Simulation summary

When the (010) face of TiIrO4 (Cmmm) (6.5 Å thick) is calculated with PBE, the density of states within about 0.2 eV of the Fermi level is 0.640 states/eV per atom.

When the neutral Al vacancy (VAl) (site 3 of 3) in Ga3Al3AsSb5 (P1) (24-atom supercell, referenced to the pure elements) is calculated with LDA (remark: doubtful), the formation energy is 1.99 eV.

When vacancy-ordered double perovskite Cs2SnCl6 (Fm-3m) is calculated with PBE, the lattice constant a is 10.76 Å, the density is 3.188 g/cm³, the mean distance to the nearest neighbour is 2.775 Å and the shortest distance between two atoms is 2.480 Å. Experimentally, it has a = 10.37 Å (K2PtCl6 type (J1_1)).

We ran PET-OMAD-S (machine-learned potential) on ordered Ta0.5Nb0.5N (Pc) and found that its bulk modulus is 306 GPa.

We ran PBEsol on Ag substituting for Sr in rock-salt SrO (Fm-3m) (12.5% Ag) and found that its computed gap between filled and empty levels is 0.000 eV.

When a Si atom occupying a P lattice site (SiP) in boron subphosphide (R-3m) (substituted fraction x = 1/4) is calculated with r2SCAN, the lattice constant a is 5.996 Å, the lattice constant c is 11.93 Å, the mean distance from the doped site to its 3 nearest neighbours is 1.972 Å and the change in volume per atom is 1.417 %.

When the (101) face of Cu2TlSe2 (I4/mmm) (7.3 Å thick) is calculated with PBEsol, the surface energy is 0.38 J/m2.

When the (311) face of face-centered cubic magnesium (5.4 Å thick) is calculated with PBEsol (remark: doubtful), the density of states within about 0.2 eV of the Fermi level is 0.723 states/eV per atom.

We ran HSE06@PBE on a two-dimensional crystal of orthorhombic silicon diphosphide (Pbam) (2-layer) and found that its computed smallest direct gap is 2.058 eV. In the lab, bulk SiP2 (Pbam) shows an optical gap of 1.89 eV (300 K, optical absorption).

We ran PBE+D3(BJ) on the (110) surface of zinc-blende GaP (F-43m) (3.9 Å film) (remark: doubtful: it includes the strain energy of another functional's geometry) and found that its surface energy is 0.88 J/m2. When it is measured, the surface energy is 1.9 J/m² (zinc-blende, (110) face).

When a two-dimensional crystal of 1T-tantalum disulfide (1L nanosheet) is calculated with PBE+D3(BJ), the cleavage energy is 0.59 J/m2.

When the (110) face of Pt2Mo-type VNi2 (Immm) (8.1 Å thick) is calculated with PBEsol, the work function is 4.99 eV.

When tetragonal thallium indium diselenide (I4/mcm) is calculated with HSE03, the computed band gap is 0.85 eV. In experiments on it, the band gap is 1.2 eV (indirect).

We ran HSE06@PBE on a two-dimensional crystal of ordered In0.5Ga0.5Se0.25S0.25Te0.5 (remark: doubtful) and found that its electron affinity is 3.60 eV.

When a two-dimensional crystal of ZnSiS3 (R3m) (2-layer) is calculated with PBE+D3(BJ) (remark: doubtful), the work function is 6.38 eV.

We ran SevenNet-l3i5 (machine-learned potential) on InCu3O2 (R-3m) and found that its lowest optical phonon at the zone centre (negative if imaginary) is 44.73 cm⁻¹.